PdIrSi in Amm2, no. 38 | PET-OMat-S (machine-learned potential) (remark: without LO-TO splitting) | ω_max(Γ) 415 1/cm
BaTiO2S in Pmm2 | MACE-MPA-0+D3(BJ) (machine-learned potential) (remark: without LO-TO splitting) | ω_max(Γ) 705 1/cm
W3MoO12 in P4, no. 75, (100) in-plane biaxial strain of -2% | PET-OMat-S (machine-learned potential) (remark: without LO-TO splitting) | ω_max(Γ) 1025 1/cm
wurtzite gallium phosphide, (10-10) plane strained biaxially by +2%, remaining dimensions unchanged | GFN1-xTB (tight binding) (remark: without LO-TO splitting) | ω_max(Γ) 291 1/cm; vs experiment: unstrained GaP (F-43m): highest zone-centre phonon 366 cm⁻¹ (300 K, infrared reflectivity)
MgZnSn2O6 in R3, no. 146, at 8 gigapascals | DFT-PBEsol (remark: without LO-TO splitting) | ω_max(Γ) 652 1/cm
C in Fd-3m | DFT-PBEsol (remark: without LO-TO splitting) | ω_max(Γ) 1306 1/cm; vs experiment: highest zone-centre phonon 1332 cm⁻¹ (diamond, single crystal, T2g, Raman)
YSn3 in Pm-3m, no. 221 | DFT-r2SCAN (remark: without LO-TO splitting) | ω_max(Γ) 147 1/cm
Al2PAs in R3m, no. 160 | SevenNet-0 (machine-learned potential) (remark: without LO-TO splitting) | ω_max(Γ) 404 1/cm
Ge5Si in Imm2, no. 44 | DFT-r2SCAN (remark: without LO-TO splitting) | ω_max(Γ) 395 1/cm
double perovskite barium magnesium tungstate in Fm-3m, no. 225, uniaxially strained by -1.5% along [001] | MACE-MPA-0 (machine-learned potential) (remark: without LO-TO splitting) | ω_max(Γ) 779 1/cm; vs experiment: unstrained Ba2MgWO6 (Fm-3m): highest zone-centre phonon 807 cm⁻¹ (300 K, Raman spectroscopy)
Li4Na2HgPb in P4/mmm | BLYP (remark: without LO-TO splitting) | ω_max(Γ) 300 1/cm
NbWSe4 in P-6m2, no. 187, (0001) in-plane biaxial strain of -3.6% | PBE+D3(BJ) (remark: without LO-TO splitting) | ω_max(Γ) 332 1/cm
WAg in Pm-3m, no. 221, at 8 gigapascals | MACE-MPA-0 (machine-learned potential) (remark: without LO-TO splitting) | ω_max(Γ) 169 1/cm
LiAgTa2O6 in R3, no. 146 | MACE-MPA-0 (machine-learned potential) (remark: without LO-TO splitting) | ω_max(Γ) 889 1/cm
Li2SnF6 in P-31m, +1% uniaxial strain along [11-20], other dimensions held | DFT-r2SCAN (remark: without LO-TO splitting) | ω_max(Γ) 569 1/cm
GeSnO3 in Amm2, no. 38 | SevenNet-0 (machine-learned potential) (remark: without LO-TO splitting) | ω_max(Γ) 657 1/cm
gamma-titanium aluminide, (100) in-plane biaxial strain of +1.2% | DFT-PBEsol (remark: without LO-TO splitting) | ω_max(Γ) 297 1/cm
rock-salt InN in Fm-3m, +0.8% uniaxial strain along [001] | MACE-MPA-0 (machine-learned potential) (remark: without LO-TO splitting) | ω_max(Γ) 222 1/cm; vs experiment: InN (F-43m): highest zone-centre phonon 457 cm⁻¹ (film, Raman scattering)
ScNb2AsS4 in P-3m1, no. 164 | PET-OMat-S (machine-learned potential) (remark: without LO-TO splitting) | ω_max(Γ) 421 1/cm
Li2SnN2 in P-3m1, no. 164, applied [0001]–[1-100] shear of +2.25% | DFT-PBEsol (remark: without LO-TO splitting) | ω_max(Γ) 575 1/cm
chalcopyrite ZnGeSb2 | PET-OMAD-S (machine-learned potential) (remark: without LO-TO splitting) | ω_max(Γ) 221 1/cm
Ba2SnPbO6 in Fm-3m, no. 225 | MACE-MPA-0+D3(BJ) (machine-learned potential) (remark: without LO-TO splitting) | ω_max(Γ) 699 1/cm
MoNi in P4/mmm | DFT-PBE (remark: without LO-TO splitting) | ω_max(Γ) 273 1/cm
Nb3Mo2N5 in C2/m | PET-OMat-S (machine-learned potential) (remark: without LO-TO splitting) | ω_max(Γ) 639 1/cm